compound & space group & system & functional & remark & result & measured \\
\hline
Ga$_2$AlNAs$_2$ & I-4m2, tetragonal & +1% isotropic strain within the (001) plane & PET-OMAD-S+D3(BJ) (machine-learned potential) & - & energy relative to the unstrained cell 1.340 meV/atom; mean in-plane stress, positive in tension 1.234 GPa & - \\
Ca2SO & P4/mmm & - & PBE0@PBE & - & theoretical band gap 4.60 eV & - \\
HfMoC & P3m1, trigonal & - & PBEsol & without LO-TO splitting & top optical phonon 632 cm-1 & - \\
hcp Sc & P6$_3$/mmc, hexagonal & at a pressure of 3 GPa & PW91 & - & density of states within about 0.2 eV of the Fermi level 1.906 states/eV per atom; mean Fermi velocity 2.388 10⁵ m/s & - \\
GaBP2 & P-4m2 & - & mBJ & - & mean electron mass 0.28 m_e & - \\
fluorite-type LaH$_2$ & Fm-3m, cubic & -1% isotropic strain within the (001) plane & PET-MAD-S 1.6 (machine-learned potential) & - & energy relative to the unstrained cell 0.933 meV/atom; mean in-plane stress, positive in tension -0.938 GPa & - \\
B1 LuS & - & - & SevenNet-0 (machine-learned potential) & - & volume 19.5 Å³/atom & volume 19.12 Å³/atom (diffraction) \\
CuAu-ordered GaAlN2 & P-4m2 & - & r2SCAN+rVV10 & - & volume 10.9 Å³/atom & - \\
Sc$_2$AlN$_3$ & Immm, orthorhombic & - & PBEsol & without LO-TO splitting & top optical phonon 624 cm-1 & - \\
B1 BaO & - & - & PBEsol & without LO-TO splitting & top optical phonon 78 cm-1 & highest zone-centre phonon 146 cm⁻¹ (infrared TO mode) \\
rhombohedral KNbO3 & R3m & at 6 GPa & PET-OMAD-S (machine-learned potential) & - & mean lattice thermal conductivity at 300 K 10.74 W/(m K); lattice thermal conductivity across the c axis at 300 K 10.62 W/(m K); lattice thermal conductivity along the c axis at 300 K 10.99 W/(m K); mean lattice thermal conductivity at 300 K with a single isotope of each element 10.79 W/(m K) & KNbO3 (orthorhombic, Amm2) at ambient pressure: thermal conductivity 4 W/(m K) \\
Al$_2$NP & R3m, rhombohedral & - & vdW-DF-C09 & - & volume 15.3 Å³/atom & - \\
Pt$_2$CuAl & P3m1, trigonal & - & EAM (force field) & - & elastic constant C44 36.84 GPa; Poisson's ratio (Hill average) 0.367; longitudinal speed of sound in a polycrystal 3.993 km/s; transverse speed of sound in a polycrystal 1.829 km/s; elastic Debye temperature 252.9 K & - \\
ZnIn2 & Fm-3m & on the lattice of AuIn2 & PBE+SOC & doubtful & mean Fermi velocity 13.04 10⁵ m/s & - \\
B$_2$PSb & R3m, rhombohedral & +1% isotropic strain within the (0001) plane & PBEsol & - & lattice constant a 3.487 Å; lattice constant c 16.95 Å; density 4.867 g/cm³; mean distance to the nearest neighbour 2.036 Å; shortest distance from P to its first shell of neighbours 1.929 Å; longest distance from P to its first shell of neighbours 2.099 Å & - \\
BaMg$_2$As$_2$ & P-3m1, trigonal & with the lattice vectors of BaMg$_2$Sb$_2$ & GW (G₀W₀@PBEsol) & - & theoretical band gap 1.38 eV & - \\
CaCN2 & R-3m & - & PBEsol & - & hole mass (harmonic mean over directions) 0.822 m_e; shear modulus (Hill average) 19.84 GPa; Young's modulus (Hill average) 54.69 GPa; elastic constant C11 103.1 GPa; elastic constant C12 38.18 GPa & - \\
TaAl & P-3m1, trigonal & - & SevenNet-l3i5 (machine-learned potential) & - & lowest optical phonon at the zone centre (negative if imaginary) 36.11 cm⁻¹ & - \\
AgLi & I4$_1$/amd, tetragonal & with the lattice vectors of AgAl & PBEsol & - & lowest optical phonon at the zone centre (negative if imaginary) 103.2 cm⁻¹ & - \\
CdBi$_2$O$_6$ & P-31m, trigonal & - & PBEsol & - & lowest optical phonon at the zone centre (negative if imaginary) 57.10 cm⁻¹ & - \\
alpha-GeTe & R3m, rhombohedral & - & PBEsol & - & elastic constant C33 56.39 GPa; elastic constant C44 41.05 GPa; Poisson's ratio (Hill average) 0.199; longitudinal speed of sound in a polycrystal 3.730 km/s; transverse speed of sound in a polycrystal 2.287 km/s; elastic Debye temperature 253.1 K & Poisson's ratio 0.27 (resonant ultrasound spectroscopy at room temperature), longitudinal speed of sound 2.98 km/s (polycrystal, 300 K, resonant ultrasound), transverse speed of sound 1.959 km/s (rhombohedral, ceramic, 300 K, ultrasonic flaw detector), Debye temperature 166 K (calorimetric, from liquid-helium-range heat capacity) \\
2H-Ag & - & - & PBE+D3 & - & resistivity times mean free path, ρλ (in the basal plane) 8.081 10⁻¹⁶ Ω m²; resistivity times mean free path, ρλ (along c) 8.807 10⁻¹⁶ Ω m² & - \\
CrB-type CaSi & Cmcm & at 4 GPa & PBE & - & volume 22.3 Å³/atom & CaSi (Cmcm) at ambient pressure: volume 24.22 Å³/atom (diffraction) \\
CaF2-type PtGa$_2$ & - & -2% isotropic strain within the (110) plane & PET-OMAD-S (machine-learned potential) & - & volume 17.0 Å³/atom & unstrained PtGa2 (Fm-3m): volume 17.21 Å³/atom (diffraction) \\
Ta$_2$RuAg & I4/mmm, tetragonal & - & PBEsol & - & lowest optical phonon at the zone centre (negative if imaginary) 118.0 cm⁻¹; resistivity from phonons at 300 K (in the basal plane) 25.07 μΩ cm; resistivity from phonons at 300 K (along c) 29.98 μΩ cm; electron-phonon coupling constant λ 0.817; electrons' mean free path at 300 K 3.950 nm & - \\
In$_2$AlN$_3$ & P3m1, trigonal & - & PBEsol & - & shear modulus (Hill average) 64.08 GPa; Young's modulus (Hill average) 168.6 GPa; elastic constant C11 251.2 GPa; elastic constant C12 102.2 GPa; elastic constant C13 88.95 GPa & - \\
B2 CuPd & Pm-3m, cubic & - & LDA & doubtful & density of states within about 0.2 eV of the Fermi level 0.703 states/eV per atom & - \\
L12 AlCu$_3$ & - & - & PET-OMAD-S (machine-learned potential) & - & energy of formation -0.19 eV/atom & AlCu3 (phase not stated): formation enthalpy -16.8 kcal/mol, or -0.182 eV/atom (298 K) \\
B2 ScAg & - & - & PBE & doubtful & mean Fermi velocity 4.330 10⁵ m/s & - \\
NbW3 & Pm-3m & - & PBEsol & - & density of states within about 0.2 eV of the Fermi level 1.422 states/eV per atom; mean Fermi velocity 3.515 10⁵ m/s; Drude plasma energy (mean over directions) 7.740 eV; resistivity times mean free path, ρλ (mean over directions) 4.595 10⁻¹⁶ Ω m² & - \\
Ti$_3$NbN$_4$ & P4/mmm, tetragonal & - & r2SCAN+D3(BJ)-ATM & - & volume 9.8 Å³/atom & - \\
Sc$_2$GaC$_2$ & I4/mmm, tetragonal & - & PET-OMAD-S (machine-learned potential) & - & shear modulus (Hill average) 96.62 GPa; Young's modulus (Hill average) 232.8 GPa; elastic constant C11 253.9 GPa; elastic constant C12 72.53 GPa; elastic constant C13 47.81 GPa; elastic constant C33 343.9 GPa & - \\